formula; symmetry; system; functional; remark; highest zone-center phonon frequency [cm-1]; experimental value
Cs2TaNbO6; P4/mmm; -; SevenNet-l3i5 (machine-learned potential); without LO-TO splitting; 597; -
delafossite LuAgO2; -; +0.5% [11-20] uniaxial strain; PET-OMat-S (machine-learned potential); without LO-TO splitting; 598; -
SnZnTe2; P-4m2, No. 115; -; DFT-LDA; without LO-TO splitting; 167; -
Ga2BP3; Imm2, No. 44; -; DFT (PBEsol); without LO-TO splitting; 696; -
AuGeN; P63mc; -; PET-OMat-S (machine-learned potential); "doubtful: it relaxed to a cell whose proportions differ from the given one's by over 8%; without LO-TO splitting"; 624; -
TaRuCN; R3m, No. 160; -; SevenNet-l3i5 (machine-learned potential); without LO-TO splitting; 672; -
ordered Sc0.75In0.25N; C2/m, No. 12; biaxially strained by +2.25% in the (001) plane; DFT (PBE); without LO-TO splitting; 580; -
ScZnAlO4; R3m; -3% biaxial strain in the (0001) plane; rigid-ion Morse (force field); without LO-TO splitting; 828; -
Pb6SeS2Te3; P31m, No. 157; in the unit cell of Hg6SeS2Te3; DFT (PBEsol); without LO-TO splitting; 207; -
InTe; P-6m2; -; PBE+D3(BJ); without LO-TO splitting; 202; -
Hf2NS; Pmm2, No. 25; -; MACE-MPA-0 (machine-learned potential); without LO-TO splitting; 353; -
ordered Sc0.4Ga0.2Al0.4N; R3m, No. 160; -; PET-OMAD-S (machine-learned potential); without LO-TO splitting; 775; -
ilmenite-type LiNbO3; R-3; +2.4% biaxial strain in the (0001) plane; DFT (PBEsol); without LO-TO splitting; 754; unstrained LiNbO3 (R-3): highest zone-centre phonon = 738 cm⁻¹ (powder, Raman scattering)
TiNiAl2; I4/mmm, No. 139; -; MACE-MPA-0 (machine-learned potential); without LO-TO splitting; 333; -
In2AlAs2Sb; P3m1, No. 156; at 4 GPa; DFT (PBE); without LO-TO splitting; 355; -
Ir2Ni2GeSi; P-6m2; -; MACE-MPA-0 (machine-learned potential); without LO-TO splitting; 334; -
CrB-type SrSi; Cmcm; -; PET-OMat-S (machine-learned potential); without LO-TO splitting; 352; -
fluorite-type CoSi2; Fm-3m, No. 225; biaxially strained by -2% in the (001) plane; SevenNet-0 (machine-learned potential); without LO-TO splitting; 331; -
ordered Zr0.5Ti0.5N; P4/mmm, No. 123; +1% [001] uniaxial strain; DFT (PBEsol); without LO-TO splitting; 578; -
NbS2; -; sheet; DFT (r2SCAN); without LO-TO splitting; 400; -
K2HgSnI6; P4/mmm, No. 123; -; MACE-MPA-0 (machine-learned potential); without LO-TO splitting; 94; -
Zn2InAlO5; P6_3/mmc, No. 194; -; MACE-MPA-0 (machine-learned potential); without LO-TO splitting; 635; -
Co4Ag3Al7; P3m1, No. 156; -; SevenNet-l3i5 (machine-learned potential); without LO-TO splitting; 397; -
zinc blende ZnSe; F-43m, No. 216; -; PBEsol+D3(BJ); without LO-TO splitting; 227; highest zone-centre phonon = 205 cm⁻¹ (zinc blende, powder, 300 K, Raman scattering)
CsCl-type CsAu; Pm-3m; -2.4% uniaxial strain along [001]; SevenNet-l3i5+D3(BJ) (machine-learned potential); without LO-TO splitting; 61; -
BiYO2Te; I4mm, No. 107; +0.8% [100] uniaxial strain; PBE+D3(BJ); without LO-TO splitting; 461; -
YInO3; R32; -; DFT-LDA; without LO-TO splitting; 593; YInO3 (P63cm): highest zone-centre phonon = 611 cm⁻¹ (powder, 295 K, Raman)
PbSiGe2; P3m1, No. 156; -; PET-OMAD-S (machine-learned potential); without LO-TO splitting; 372; -
ScGa3Al2N6; P3m1, No. 156; -; PET-MAD-S 1.6 (machine-learned potential); without LO-TO splitting; 826; -
ordered Al0.5Ga0.5P0.5As0.5; Pmc2_1, No. 26; at 0.5 GPa; DFT (PBEsol); without LO-TO splitting; 433; -
ordered Ge0.375Si0.625; Pmm2, No. 25; under biaxial strain of +3% in the (001) plane, other dimensions fixed; GFN1-xTB (tight binding); without LO-TO splitting; 385; -
Hf2PtNiGe2; P-4m2; -1% biaxial strain in the (001) plane; PET-MAD-S 1.6 (machine-learned potential); without LO-TO splitting; 248; -